Calculated properties

In the lab, unstrained CuBr2 (C2/m) shows a volume of 25.58 Å³/atom (293 K, diffraction). Calculations on CuBr2 [C2/m, No. 12] (biaxially strained by -1.6% in the (001) plane) with r2SCAN+D3(BJ) yield a mean atomic volume of 24.1 Å3/atom.

With PET-OMat-S (machine-learned potential), we obtain for Ge2Si3 [R3m] (+1% biaxial strain in the (0001) plane) a mean atomic volume of 22.0 Å3/atom.

Calculations on SrBaHf2O6 [Fm-3m] with GGA-PBE yield a mean atomic volume of 14.5 Å3/atom.

With GGA-PBE, we obtain for Sn3GeTe3Se [R3m, No. 160] (biaxially strained by -2% in the (0001) plane) a mean atomic volume of 31.2 Å3/atom.

In experiments on unstrained Ga2O3 (C2/m), the volume is 10.44 Å³/atom (273 K, diffraction). With PET-OMat-S (machine-learned potential), we obtain for beta-Ga2O3 (biaxially strained by +1% in the (100) plane) a mean atomic volume of 11.1 Å3/atom.

With PBE+U, we obtain for GdFe2Ga9 [P6/mmm, No. 191] a mean atomic volume of 17.1 Å3/atom.

Experiment gives unstrained Ru2B3 (P63/mmc) a volume of 9.36 Å³/atom (diffraction). Calculations on Ru2B3 [P63/mmc] (-0.5% biaxial strain in the (0001) plane) with PET-MAD-S 1.6 (machine-learned potential) yield a mean atomic volume of 9.3 Å3/atom.

Calculations on Bi3SbTe6 [Cm, No. 8] (biaxially strained by -1% in the (100) plane) with GFN1-xTB (tight binding) yield a mean atomic volume of 30.0 Å3/atom.

With GGA-PBE, we obtain for Na2KS3 [Amm2, No. 38] a mean atomic volume of 25.8 Å3/atom.

Calculations on CoCdSb2S2 [Pm, No. 6] with DFT-LDA yield a mean atomic volume of 19.8 Å3/atom.

As measured, unstrained NaCuSe (P4/nmm) has a volume of 19.11 Å³/atom (diffraction). With GGA-PBEsol, we obtain for NaCuSe [P4/nmm, No. 129] (+1% uniaxial strain parallel to [110]) a mean atomic volume of 18.5 Å3/atom.

Calculations on Pb2HfSnO6 [I4/m, No. 87] (under 8 GPa pressure) with GGA-PBEsol yield a mean atomic volume of 13.0 Å3/atom.

Calculations on Al4TeSe2S [P3m1, No. 156] with MACE-MPA-0+D3(BJ) (machine-learned potential) yield a mean atomic volume of 25.0 Å3/atom.

With optB88-vdW, we obtain for Nb2TeSe [P3m1, No. 156] a mean atomic volume of 21.9 Å3/atom.

Calculations on Ca5Cr2Hg [Ibam, No. 72] with GGA-PBE yield a mean atomic volume of 31.1 Å3/atom.

In the lab, LiF (Fm-3m) shows a volume of 8.17 Å³/atom (diffraction). Calculations on LiF [I4/mmm, No. 139] with DFT-LDA yield a mean atomic volume of 9.4 Å3/atom.